Simulation summary

SrAl4S7 (C2/c), -2% uniaxial strain along [010]; r2SCAN; maximum distance from Sr to its first-shell neighbors: 3.369 Å; mean ε_trans: 0.401 %
Al2PSb (No. 26); DD-RSH-CAM; calculated direct band gap: 1.387 eV
ZrYP2 (No. 123); r2SCAN; DOS within ~0.2 eV of E_F: 0.329 states/eV per atom; average band velocity magnitude at E_F: 7.443 10⁵ m/s; direction-averaged ω_p: 5.156 eV; in-plane Drude plasma frequency: 5.036 eV; Drude plasma energy ħω_p along the c axis: 5.388 eV; orientationally averaged ρλ figure of merit: 14.97 10⁻¹⁶ Ω m²
Bi2Se3 (No. 12); r²SCAN+D3(BJ); volume per atom: 29.0 Å³/atom; vs experiment: Bi2Se3 (R-3m): volume = 28.38 Å³/atom (diffraction)